orthorhombic SrHfO3 (Amm2) by DFT (PBEsol) -> volume 13.8 Å³ per atom
monoclinic WMo3Se8 (Pm) by rev-vdW-DF2 -> volume 21.0 Å³ per atom
tetragonal Sr2CuO2Br2 (I4/mmm), -1.2% biaxial strain in the (100) plane by PBE+D4 -> volume 19.4 Å³ per atom; vs experimental value: unstrained Sr2CuO2Br2 (I4/mmm): volume 19.50 Å³/atom (diffraction)
orthorhombic CrFeNi2 (Pmmm), -1.6% biaxial strain in the (001) plane by SevenNet-l3i5 (machine-learned potential) -> volume 10.9 Å³ per atom
2H-SiC (P63mc), started as wurtzite by DFT-LDA -> volume 10.1 Å³ per atom; vs experimental value: volume 10.34 Å³/atom (diffraction)
anatase TiO2 (I41/amd), at 6 GPa by SevenNet-l3i5+D3(BJ) (machine-learned potential) -> volume 11.1 Å³ per atom; vs experimental value: TiO2 (I41/amd) at ambient pressure: volume 11.36 Å³/atom (diffraction)
orthorhombic Hf3Zr4Sn (Pmm2), +4.5% uniaxial strain along [001] by MACE-MPA-0 (machine-learned potential) -> volume 23.0 Å³ per atom
tetragonal Sr2AlTaO6 (P4/mmm) by SevenNet-0 (machine-learned potential) -> volume 12.4 Å³ per atom
orthorhombic LaScO3 by PET-OMat-S (machine-learned potential) -> volume 13.6 Å³ per atom; vs experimental value: volume 13.31 Å³/atom (diffraction)
monoclinic CsYAg8 (C2/m) by DFT (PBE) -> volume 28.2 Å³ per atom
cubic Zn4TeSe3 (P-43m) by Stillinger-Weber (force field) -> volume 24.3 Å³ per atom
tetragonal HfRuMoN3 (I4mm), at 16 GPa by DFT (PBEsol) -> volume 9.9 Å³ per atom